Formula	Symmetry	System	measured	Theory	Computed direct band gap [eV]
Ba3Ca2S6Sn	C2, No. 5	on the lattice of Ba3Pb2SnS6	-	HSE	3.019
Ga2S2Te	I41md	-	-	HSE	3.164
Cl2La2OPb2S3	Pm, No. 6	-	-	HSE	2.619
CdSSeZn	Cm, No. 8	+1% biaxial strain in the (001) plane, other dimensions held	Cd0.5Zn0.5S0.5Se0.5 (wurtzite, P63mc): band gap = 2.43 eV (film, 300 K, optical transmission)	GLLB-SC	2.064